DFT results

orthorhombic Zr3Pd in Cmcm by r²SCAN → mass density 7.45 g cm⁻³, E_compound − E_competing phases 25 meV per atom, atomization energy per atom 5.64 eV per atom, Fermi-level density of states 1.04 per eV per atom
triclinic Pd4Ge in P-1 by PBEsol → calculated energy gap 0.00 eV
rhombohedral SbSiTe3 in R-3, V_Sb (q = 0) center by r²SCAN+rVV10 → net magnetic moment of the vacancy supercell relative to the pristine supercell 0.00 μ_B
Ti5Al2C3 in R-3m, dilute Ta solute by r²SCAN → enthalpy of dissolution per Ta atom -0.63 eV, E_sol(Ta) at the solubility limit -0.19 eV, ΔV per Ta atom 1.3 Å3
RbGe3As3 in Pnma by HSE06 → calculated energy gap 1.50 eV
Gd2Mo2O7 in I41/a by r²SCAN+U → ΔG_OH* -0.35 eV, OER overpotential 1.84 V, free energy change from *OH to *O 0.26 eV, absolute deviation of the OH* → O* reaction free energy from 1.6 eV 1.34 eV
monoclinic ScGa3N4 in Cm by HSE06 → calculated smallest direct gap 3.49 eV, calculated Eg (with SOC) 3.43 eV
Sc2Hf2N3 in C2/m, (101) surface by r²SCAN → work function φ 2.58 eV
orthorhombic BaZn2O3 in Cmc2_1 by HSE06 with spin-orbit coupling where it matters, at 300 K → electron density-of-states effective mass (HSE06) 0.34 m₀
rhombohedral KInCr2O8 in R-3 by r²SCAN+rVV10 → enthalpy of formation -1.97 eV per atom
orthorhombic Sr2ThO4 in Pbam by r²SCAN → elastic shear modulus 50 GPa, modulus of elasticity in tension 128 GPa
tetragonal Ga2GeTe in I-42d by r²SCAN → enthalpy of formation -0.24 eV per atom
hexagonal K5CuAs2 in P6_3/mmc, (0001) slab by RPBE (remark: relaxed again to a volume 13% larger than its try's) → O adsorption energy (RPBE) 0.41 eV, RPBE adsorption energy of CO -0.23 eV, RPBE-calculated ΔE_ads(O) − ΔE_ads(CO) 0.64 eV
tetragonal CaAg5In in I-4m2, (211) slab by r²SCAN → specific surface energy 0.87 J m⁻²
monoclinic potassium hexachlorostannate(IV) by r²SCAN → mass density 2.65 g cm⁻³, E_compound − E_competing phases -106 meV per atom, atomization energy per atom 3.14 eV per atom; vs experiment: K2SnCl6 (cubic, Fm-3m): density 2.71 g/cm³
perovskite CdVO3, (010) slab by r²SCAN → non-dissociative H2 adsorption energy with the r2SCAN functional -0.10 eV
SiSe2 in Fdd2, no spin by r²SCAN+rVV10 → mass density 3.74 g cm⁻³, atomization energy per atom 3.90 eV per atom; vs experiment: SiSe2 (Ibam): density 3.65 g/cm³; SiSe2 (phase not stated): cohesive energy 3.61 eV per atom (heats of formation)
cubic Au2ZrGa in Fm-3m, (110) slab, slab: large by RPBE → RPBE adsorption energy of CO -1.24 eV
tetragonal BaCa(O2)2 in P4/mmm by r²SCAN → atomic volume 14.6 Å³/atom
tetragonal YbB4 (ytterbium tetraboride) in P4/mbm by r²SCAN+rVV10 (remark: the magnetic order is undecided) → maximum atomic magnetic moment μ_max 0.27 μ_B, magnetic polarization J 0.00 T, absolute DOS spin polarization at EF 0.00 %, energy advantage of parallel spin alignment over the best alternative arrangement -2 meV per magnetic atom
orthorhombic CaPdSb in Pnma, (101) slab by r²SCAN → specific surface energy 0.71 J m⁻²
NbW2B4 in Immm, (112) surface by r²SCAN → work function φ 4.56 eV
LiCu2As2 in C2/m by r²SCAN → bulk modulus 78 GPa
monoclinic La3Pd4In7 in C2/m by r²SCAN+rVV10 → magnetization M 0.00 μB/atom
Nb7Al9 in P4/mmm, (110) surface by r²SCAN → specific surface energy 1.89 J m⁻²
cubic CaO (calcia) in F-43m by HSE06 → enthalpy of formation -2.79 eV per atom; vs experiment: CaO (cubic, Fm-3m): formation enthalpy -635.1 kJ/mol (298 K)
cubic La3AlBr3 in Pm-3m by r²SCAN+rVV10 → enthalpy of formation -1.50 eV per atom
monoclinic Sr3B2S6 in C2/c by r²SCAN → elastic shear modulus 22 GPa, modulus of elasticity in tension 56 GPa
hexagonal ErPt5 in P6/mmm by r²SCAN → enthalpy of formation -0.73 eV per atom
ZnGaAlS4 in I-4 by the study of doping limits (r²SCAN+rVV10, against HSE06's band edges) → n-type doping limit below the conduction band minimum 1.20 eV, E_pin(p-type) − E_VBM 1.20 eV
tetragonal Ca5Si3 in I4/mcm by r²SCAN → enthalpy of formation -0.56 eV per atom; vs experiment: formation enthalpy -442.4 kJ/mol, or -0.5731 eV/atom (powder, 298 K, Knudsen effusion mass spectrometry and microbalance)
tetragonal Ga4SnAs2Te in I-42m by r²SCAN+rVV10 → mass density 5.41 g cm⁻³, E_compound − E_competing phases 60 meV per atom, atomization energy per atom 3.28 eV per atom